Computed values

PBEsol run on Y3Sc2 (R-3m) (remark: without LO-TO splitting) finished: highest Γ-point phonon frequency = 172 cm⁻¹
r2SCAN run on cubic SrMgLaIn (F-43m, #216), (110) surface plane, 14.0 Å thick finished: vacuum work function = 3.2 eV
r2SCAN run on cubic CuAuSn (F-43m, #216), (110) surface plane, 10.7 Å thick (remark: doubtful) finished: density of states within about 0.2 eV of the Fermi energy = 0.381 states/eV per atom
HSE06 run on orthorhombic B7N4P3 (Imm2, #44) finished: calculated maximum bandgap in the neighbourhood of the Fermi energy = 1.694 eV, calculated gap between the highest occupied and lowest unoccupied levels = 1.694 eV
PET-OMat-S (machine-learned potential) run on rhombohedral Sc4Ag2CuAl (R-3m, #166) finished: heat of formation = -0.3 eV per atom
PBEsol run on Cs3F2Cl (P-3m1) finished: CBM effective mass = 0.40 mₑ
HISS run on tetragonal ordered Ga0.8Al0.2Sb (I-4, #82), (100) surface plane, 4.8 Å thick (remark: doubtful: it includes the strain energy of another functional's geometry) finished: surface energy = 1.0 J/m^2
AM05 run on orthorhombic LaFe2PN (Cmcm, #63), (100) surface plane, 3.7 Å thick (remark: doubtful: it includes the strain energy of another functional's geometry) finished: surface energy = 1.9 J/m^2
r2SCAN run on β-MgMoO4 (C2/m, #12) finished: calculated maximum bandgap in the neighbourhood of the Fermi energy = 4.050 eV, calculated gap between the highest occupied and lowest unoccupied levels = 4.050 eV [observed: optical gap = 4.97 eV (the energy at which the edge's Urbach tails converge, from 100 to 500 K, by optical absorption, on a single crystal)]
PBEsol run on monoclinic Ba2La2SiGe3 (Cm, #8) finished: heat of formation = -0.7 eV per atom
HSE06 run on rhombohedral Ru5Ni (R32, #155), Co dopant on a Ni site, substitution level 1/4 finished: density of states within about 0.4 eV of the Fermi energy = 0.711 states/eV per atom
mBEEF run on D022 TiAl3, Hg dopant on an Al site (site 1 of 2), substitution level 1/27 finished: density of states within about 0.4 eV of the Fermi energy = 0.475 states/eV per atom
r2SCAN run on Pd5Cu4 (I4/mmm), (101) surface, 6.7 Å film finished: density of states within about 0.2 eV of the Fermi energy = 0.817 states/eV per atom
r2SCAN run on tetragonal Sr4Cu4SOSe2F4 (I4mm, #107) (remark: doubtful: the cell and its end members may not have kept one structure) finished: formation energy referenced to the P4mm phases of Sr2Cu2SSeF2 and Sr2Cu2OSeF2 = 2.628 meV/atom
r2SCAN run on monoclinic ordered CdSe0.5Te0.5 (Cm, #8) finished: length of lattice vector a = 16.59 angstrom, cell length b = 4.496 angstrom, length of lattice vector c = 7.750 angstrom
optB88-vdW run on tetragonal Al4PAs2Sb (I-4, #82) finished: calculated band-gap energy = 1.2 eV
r²SCAN+D3(BJ) run on Ca3In3Sn2 (Cmcm), (110) surface, 8.7 Å film finished: density of states within about 0.2 eV of the Fermi energy = 0.614 states/eV per atom
PET-OMat-S (machine-learned potential) run on orthorhombic HfNb5Mn4Ru2 (Imm2, #44), middle dopant–dopant configuration finished: pairwise interaction energy ΔE_int (positive = repulsive) = -0.282 eV
PBEsol run on Hf2Co2In, film, in (100) orientation,, film thickness ~7 Å, plane indexed on the ordered lattice, Ir replacing the outermost Co atoms finished: density of states within about 0.2 eV of the Fermi energy = 0.760 states/eV per atom
HSE06 run on MgHg3S3Se (R3m), (11-20) surface, 4.2 Å film finished: CBM depth below vacuum = 3.8 eV
r2SCAN run on GaB4As5 (Imm2), (100) surface, 6.9 Å film finished: surface energy = 1.1 J/m^2
HISS run on tetragonal VW4Si3 (I4/mcm, #140), (101) surface plane, 10.7 Å thick finished: calculated band-gap energy = 0.0 eV
r2SCAN run on ScGe, film, in (001) orientation,, thickness ~10 Å, Lu replacing the outermost Sc atoms finished: vacuum work function = 2.7 eV
PBEsol run on triclinic Ag3AuCd2O8 (P-1, #2) finished: CBM effective mass = 3.14 mₑ